Simulation summary

At the PBEsol level, BaAgNiAl$_{5}$ in C2/m, monoclinic (-0.75% strain applied along the [010] axis) shows a density of states within about 0.4 eV of the Fermi level of 0.325 states/eV per atom, an energy relative to the unstrained cell of 0.418 meV/atom and a uniaxial stress, positive in tension of -0.863 GPa. According to MACE-MPA-0 (machine-learned potential), TaTi$_{2}$ in Fd$\bar{3}$m, cubic (remark: without LO-TO splitting) has a highest zone-center phonon of 216 cm-1. At the LDA level, AlGa2 in I4/mmm (on the lattice of InGa2) (remark: doubtful) shows a mean Fermi velocity of 10.34 10⁵ m/s. At the LDA level, NiAs-type beryllium selenide shows a hole mass (harmonic mean over directions) of 0.392 m_e. At the HSE12 level, Cu4Si in I4/m shows a density of states within about 0.2 eV of the Fermi level of 0.161 states/eV per atom. At the PBEsol+D3(BJ) level, C$_{4}$H$_{3}$IN$_{2}$ in Pnma, orthorhombic shows an electron effective mass of 1.05 m_e. According to HSE06, CdHg3S4 in R3m (-1.2% uniaxial strain along [11-20]) has a calculated smallest direct gap of 0.683 eV. At the PBEsol level, Sr$_{2}$CdGeN in P2$_{1}$/m, monoclinic shows a mean distance from the Cd site to its first shell of neighbours of 2.163 Å. At the HSE06 level, FePdS2 in P-6m2 (-2% uniaxial strain along [0001]) shows a magnetic moment of 0.7 μB/atom. According to LDA, LiCo$_{2}$Si in Fm$\bar{3}$m, cubic has a formation energy of -0.5 eV/atom. At the r2SCAN+SOC level, EuS2 in P21/c shows a density of states within about 0.4 eV of the Fermi level of 1.246 states/eV per atom, a largest spin moment on one atom of 6.171 μB and a largest orbital moment on one atom, in size of 0.541 μB. At the MACE-MPA-0 (machine-learned potential) level, InAlS$_{2}$ in Cm, monoclinic shows a bulk modulus of 14 GPa. At the PBEsol level, Zr$_{3}$Ni$_{4}$Ge$_{2}$Si$_{2}$ in Immm, orthorhombic (under biaxial strain of +2% in the (010) plane) shows a volume of 15 Å³/atom. At the r2SCAN+rVV10 level, Si$_{9}$C$_{7}$ in R3m, rhombohedral (at a pressure of 0.5 GPa) shows a volume of 11 Å³/atom. At the HSE06+D3(BJ) level, AuBiO$_{2}$ in P2$_{1}$/m, monoclinic shows an electron effective mass of 0.32 m_e. At the r2SCAN level, Hf$_{4}$C$_{3}$O in Cmmm, orthorhombic shows a formation energy of -1.6 eV/atom. According to PBEsol, NiFe in P42/mmc (started as P42/mmc) has a magnetic moment of 1.6 μB/atom. As measured, NiFe (alloy, Fm-3m) has a saturation moment per atom of 1.64 μB (magnetic induction). At the PBEsol level, SrAg2SiTe4 in I222 (remark: without LO-TO splitting) shows a highest zone-center phonon of 346 cm-1. According to MACE-MPA-0 (machine-learned potential), Co$_{2}$Al$_{2}$Cu in R3m, rhombohedral has an elastic constant C44 of 52.66 GPa, a Poisson's ratio (Hill average) of 0.320, a longitudinal speed of sound in a polycrystal of 5.645 km/s, a transverse speed of sound in a polycrystal of 2.906 km/s and an elastic Debye temperature of 420.4 K. According to HSE12, Rb$_{2}$MgHgF$_{6}$ in Fm$\bar{3}$m, cubic has a volume of 16 Å³/atom. According to r2SCAN, B5P2Bi2Sb in R3m has a lattice constant a of 3.586 Å, a lattice constant c of 44.12 Å, a density of 6.646 g/cm³, a mean distance to the nearest neighbour of 2.095 Å, a shortest distance from Bi to its first shell of neighbours of 2.266 Å and a longest distance from Bi to its first shell of neighbours of 2.392 Å. According to r2SCAN+rVV10, Sb$_{2}$Se$_{2}$Te in R3m, rhombohedral (+1.2% shear deformation between [11$\bar{2}$0] and [0001]) has a calculated band gap of 0.6 eV. At the PBEsol level, TiTa$_{2}$VC$_{4}$ in R3m, rhombohedral shows a volume of 10 Å³/atom. According to PBEsol, Ti2Mo5Co in Pmmm (+1% uniaxial strain along [100]) has a lattice constant a of 3.143 Å, a lattice constant b of 4.357 Å, a lattice constant c of 8.605 Å, a density of 8.941 g/cm³, a mean distance to the nearest neighbour of 2.620 Å and a shortest distance from Co to its first shell of neighbours of 2.592 Å. At the r2SCAN level, cesium hexafluoromanganate(IV) (Cs$_{2}$MnF$_{6}$) in P$\bar{3}$m1, trigonal (under biaxial strain of -2% in the (0001) plane) (remark: doubtful) shows a hole mass (harmonic mean over directions) of 7.842 m_e. At the PBEsol level, Ru$_{2}$CuAl in P4/mmm, tetragonal shows a lattice constant a of 4.143 Å, a lattice constant c of 2.975 Å, a density of 9.516 g/cm³ and a mean distance to the nearest neighbour of 2.550 Å. At the rev-vdW-DF2 level, scandium(III) selenide (Sc$_{2}$Se$_{3}$) in Pnma, orthorhombic shows a volume of 21 Å³/atom. According to HSE06, HgCd$_{5}$Se$_{3}$Te$_{3}$ in Pm, monoclinic has a volume of 32 Å³/atom. At the MACE-MPA-0+D3(BJ) (machine-learned potential) level, BiAgSeTe in R$\bar{3}$m, rhombohedral shows a shear modulus (Hill average) of 11.33 GPa, a Young's modulus (Hill average) of 30.81 GPa, an elastic constant C11 of 55.26 GPa, an elastic constant C12 of 36.52 GPa, an elastic constant C13 of 25.54 GPa and an elastic constant C33 of 46.61 GPa. At the PBEsol level, PbCdTe$_{2}$ in P3m1, trigonal shows a lowest optical phonon at the zone centre (negative if imaginary) of 11.25 cm⁻¹. According to PBEsol, 1T-titanium diselenide has a density of states within about 0.2 eV of the Fermi level of 0.330 states/eV per atom and a mean Fermi velocity of 3.638 10⁵ m/s. According to mBEEF, Ba3RhC3N3 in P63/m has an electron effective mass of 0.74 m_e.